How well do first-principles methods describe Th2Ta2O9 (C2221)?

Volume. Calculations give 12.9 Å³/atom with r2SCAN. Measurements give 12.79 Å³/atom (diffraction).